Calculated properties

compound & symmetry & case & method & remark & result & measured \\
\hline
monoclinic HfO2 & P21/c & neutral Hf vacancy, 24-atom cell, Hf-rich & r²SCAN & doubtful: it includes the strain energy of another functional's geometry & defect formation energy 17.35 eV & - \\
zirconium nitride & P63/mmc & (10-10) facet, slab thickness = 8.2 Å & WC & doubtful & density of states within about 0.2 eV of the Fermi level 0.355 states/eV per atom & - \\
MoSeS & P-3m1 & Sb substituting for Se (site 1 of 2), 8.33% Sb & PBE0 & - & calculated widest gap near the Fermi level 0.526 eV; calculated gap between filled and empty levels 0.000 eV; net spin moment of the cell 1 μB; largest spin moment on one atom 0.181 μB & MoSeS (P3m1): band gap 1.96 eV (film, 1 layer, 13 K, scanning tunnelling spectroscopy) \\
FeCo2Ni & R3m & - & PET-OMat-S (machine-learned potential) & - & volume 11.0 Å³/atom & - \\
AuGa & Pnma & (001) surface, 6.3 Å film & GGA-PBEsol & - & surface energy 0.99 J/m2 & - \\
CdZn2S2Se & Imm2 & bromine substituting for selenium, 1 of 5 replaced & GGA-PBE & - & lattice constant a 4.000 Å; lattice constant b 4.059 Å; lattice constant c 17.49 Å; mean distance from the doped site to its 4 nearest neighbours 2.787 Å; change in volume per atom 2.340 % & - \\
rock-salt InN & Fm-3m & (110) surface, 16.5 Å film & r²SCAN & - & work function 4.55 eV & - \\
ordered Sn0.5Ge0.5 & P63/mmc & (11-20) facet, slab thickness = 8.2 Å & GGA-PBE & - & mean distance to the nearest neighbour 2.828 Å; distance between the film's outermost nuclei 6.640 Å; shortest distance between two atoms 2.795 Å & - \\
ordered MoS1.5Se0.5 & Cm & - & HSE06@PBE & - & calculated smallest direct gap 1.891 eV & - \\
ordered W0.25Mo0.75N & Cm & zirconium substituting for tungsten (site 1 of 2), 1 of 4 replaced & r²SCAN & doubtful & substitution energy -2.34 eV & - \\
FeB-type lanthanum monosilicide & - & (001) facet, slab thickness = 8.9 Å & LDA & - & surface energy 1.31 J/m2 & - \\
MnFe2Co4Ni5 & Pmmm & - & r²SCAN & - & density of states within about 0.4 eV of the Fermi level 0.677 states/eV per atom; spin polarisation near the Fermi level -52.63 %; largest spin moment on one atom 3.203 μB & - \\
HfMoC & P31m & nitrogen substituting for carbon (site 1 of 2), 1 of 9 replaced & GGA-PBE & doubtful: it includes the strain energy of another functional's geometry & substitution energy -1.26 eV & - \\
AlBNSb & R3m & neutral antimony vacancy, 28-atom host supercell, chemical potentials taken from the elemental phases & GGA-PBEsol & - & defect formation energy 1.01 eV & - \\
ordered ZnS0.8Te0.2 & I-4m2 & (100) facet, slab thickness = 7.8 Å & GGA-PBEsol & - & surface energy 0.43 J/m2 & - \\
beta-gallium(III) selenide & Cc & (010) facet, slab thickness = 11.7 Å & GGA-PBEsol & - & calculated band gap 1.27 eV & bulk Ga2Se3 (β, Cc): band gap 1.98 eV (300 K, indirect, optical absorption) \\
Li3Al2 & - & (10-11)-oriented slab, roughly 11 Å in thickness, corresponding to a {411} face of the cubic parent & PBE+D3 & - & work function 3.25 eV & - \\
Mg3Sb2 & P-3m1 & neutral Li interstitial, 45-atom cell, Mg-rich & PET-OMAD-S+D3(BJ) (machine-learned potential) & - & defect formation energy -0.72 eV & - \\
Si2CGe & R3m & (11-20) facet, slab thickness = 6.7 Å & revPBE & - & work function 4.31 eV & - \\
LaTaN2O & Fmmm & silicon substituting for nitrogen (6-fold site), 1 of 12 replaced & r²SCAN & doubtful: it includes the strain energy of another functional's geometry & substitution energy 6.38 eV & - \\
lithium iron(III) oxide & I41/amd & (001) facet, slab thickness = 6.1 Å & rigid-ion Morse (force field) & - & surface energy 2.21 J/m2 & - \\
Ti2CN & P-3m1 & hafnium substituting for titanium, 25% Hf doping & r²SCAN & - & density of states within about 0.4 eV of the Fermi level 0.311 states/eV per atom & - \\
BeSnAs2 & R3m & (11-20) surface, 3.9 Å film & LDA & - & calculated band gap 0.70 eV & - \\
MgCu & P4mm & (110) surface, 8.8 Å film & r²SCAN & doubtful: it includes the strain energy of another functional's geometry & surface energy 1.04 J/m2 & - \\